First-principles data

| formula | symmetry | case | theory | remark | result | measured |
|---|---|---|---|---|---|---|
| CdZn2S2Te | P3m1 | -1% biaxial strain in the (11-20) plane | Stillinger-Weber (force field) | - | strain-induced change in total energy 2.123 meV per atom; ⟨σ_∥⟩ (tension positive) -1.424 GPa | - |
| tetragonal PtAu | No. 123 | - | GGA-PBEsol | - | volume 15.9 Å3/atom | - |
| monoclinic Y3AlO6 | No. 8 | under biaxial strain of +2.4% in the (001) plane | GGA-PBEsol | - | unit-cell parameter a 13.52 angstrom; b lattice parameter 3.540 angstrom; c 6.004 angstrom; mass density 4.516 g cm⁻³; average nearest-neighbor distance ⟨d_NN⟩ 2.021 angstrom; smallest first-neighbour distance of yttrium 2.091 angstrom | - |
| tetragonal CdSnS2 | No. 99 | - | rev-vdW-DF2 | doubtful | DOS near E_F (about ±0.2 eV) 0.134 states/eV per atom | - |
| rock-salt TiN | Fm-3m | -1.5% uniaxial strain along [001] | PET-OMat-S (machine-learned potential) | - | lowest optical phonon frequency at Γ (imaginary shown as negative) 477.1 cm-1 | - |
| beta-Si3N4 | No. 176 | - | r²SCAN+rVV10 | - | volume 10.4 Å3/atom | volume 10.40 Å³/atom (295 K, diffraction) |
| diamond-cubic Ge | Fd-3m | - | GFN1-xTB (tight binding) | - | volume 24.4 Å3/atom | volume 22.63 Å³/atom (298 K, diffraction) |
| trigonal HgAs2O6 | No. 162 | - | MACE-MPA-0 (machine-learned potential) | - | volume 12.1 Å3/atom | volume 11.28 Å³/atom (293 K, diffraction) |